{"formula": "Lu2OF4", "sg": "Pmc21", "xc": "r²SCAN", "magnetic moment per atom [μB per atom]": 0.00}
{"formula": "NaBeSi3P5", "sg": "#15", "xc": "r2SCAN+rVV10", "volumetric mass density [g/cc]": 2.36, "decomposition energy (negative if stable) [meV/atom]": 5, "E_coh [eV atom⁻¹]": 4.11}
{"formula": "CsNi20N4", "sg": "#65", "xc": "r²SCAN", "remark": "the magnetic order is undecided", "magnetic moment per atom [μB per atom]": 0.35}
{"formula": "NiTa24S49", "sg": "#8", "xc": "r²SCAN", "remark": "the magnetic order is undecided", "maximum local moment m_max [Bohr magnetons]": 0.36, "magnetization [T]": 0.02, "magnitude of the spin polarization at the Fermi level [%]": 11}
{"formula": "Ba8MgSc3Nb4O24", "sg": "#221", "case": "neutral O monovacancy", "xc": "r²SCAN", "vacancy-induced change in total magnetic moment [Bohr magnetons]": 0.00}
{"formula": "ZrZn2Al", "sg": "P4/mmm", "xc": "PBEsol", "elastic shear modulus [GPa]": 76, "Young's modulus E [GPa]": 186}
{"formula": "Cs3BiO", "sg": "Cm", "xc": "r2SCAN+rVV10", "calculated band gap [eV]": 0.94}
{"formula": "TiO2 (titanium(IV) oxide)", "sg": "#87", "xc": "r²SCAN", "volume per atom [Å3/atom]": 11.5, "measured": "TiO2 (P42/mnm): volume 10.38 Å³/atom (diffraction)"}
{"formula": "LaCuOI2", "sg": "#11", "case": "(103) facet", "xc": "r²SCAN", "surface formation energy [J/m2]": 0.36}
{"formula": "BaGe4O9 (barium tetragermanate)", "sg": "#30", "xc": "r²SCAN", "K0 [GPa]": 97}
{"formula": "Na2Y14IrO14I19", "sg": "#2", "xc": "r²SCAN", "volumetric mass density [g/cc]": 5.14, "E_coh [eV atom⁻¹]": 5.21}
{"formula": "LaYPd6", "sg": "#123", "xc": "r²SCAN", "volumetric mass density [g/cc]": 10.08, "decomposition energy (negative if stable) [meV/atom]": -1, "E_coh [eV atom⁻¹]": 4.93, "DOS at the Fermi level [per eV per atom]": 0.25}